First-principles data

We ran PET-OMat-S (machine-learned potential) on Ni3 Ti2 V1 (R-3m, rhombohedral) and found that its c44 is 54.88 GPa, its VRH Poisson's ratio is 0.307, its longitudinal sound speed in the polycrystalline material is 6.193 km/s, its polycrystalline transverse sound velocity is 3.268 km/s and its Debye temperature ΘD from the average sound velocity is 460.9 K.

We ran rev-vdW-DF2 on Br1 Cl3 Mo1 O1 (P1, triclinic) and found that its average electron effective mass is 1.41 m_e.

When Zr8MnNi (C2/m) (-0.75% uniaxial strain along [010]) is calculated with PET-OMat-S (machine-learned potential), the V/N is 20.4 Å^3/atom.

We ran optB88-vdW on Al7 Nb2 Ni2 Ta1 (Cm, monoclinic) and found that its near-Fermi-level density of states (DOS, window half-width ≈ 0.4 eV) is 0.610 states/eV per atom.

When YSn3 (P4/mmm) is calculated with LDA, the near-Fermi-level density of states (DOS, window half-width ≈ 0.4 eV) is 0.495 states/eV per atom.

When In1 Sc1 Y1 Zn1 (P4/nmm, tetragonal) is calculated with r2SCAN, the mass density is 5.793 g/cm3 and the average distance from each atom to its closest neighbor is 3.032 angstrom.

When Sc2CoAl4Ge2 (I4/mmm) (-3.6% biaxial strain in the (100) plane) is calculated with HSE06, the calculated band gap is 0.00 eV.

We ran LDA on Ag2 Sn1 (Cmcm, orthorhombic) and found that its calculated band gap is 0.00 eV.

We ran HSE06 on Ge2 Ru1 Ta5 (P-4m2, tetragonal) and found that its calculated band gap is 0.00 eV.

We ran SevenNet-l3i5 (machine-learned potential) on Cu4 In2 Sc1 Ti1 (I4mm, tetragonal) and found that its ω_max(Γ) of the simulation cell is 250.2 1/cm and its ΔE relative to the P4/mmm ordered structure (100% unlike pairs) is 110.6 meV/atom.

When Cd3 O1 Sn1 (Pm-3m, cubic) is calculated with optB88-vdW, the V/N is 20.9 Å^3/atom.

As measured, unstrained Co1 In2 (Fddd) has a volume of 18.46 Å³/atom (diffraction). We ran MACE-MPA-0 (machine-learned potential) on Co1 In2 (Fddd, orthorhombic) (under uniaxial strain of -1.5% in the [001] direction) and found that its V/N is 18.3 Å^3/atom.

When Nb9AsO25 (P4/n) (+1.5% uniaxial strain along [110]) is calculated with HSEsol, the calculated band gap is 3.68 eV.

When As2 Ba3 Bi1 (P-62m, hexagonal) is calculated with HSE06 (remark: doubtful: it includes the strain energy of another functional's geometry), the formation energy is -1.15 eV atom⁻¹.

When KFeO3 (R-3) is calculated with MACE-MPA-0+D3(BJ) (machine-learned potential), the bulk modulus K is 51 GPa.

We ran PBEsol on Au1 Pd2 Tl1 (P42/mmc, tetragonal) and found that its V/N is 16.9 Å^3/atom.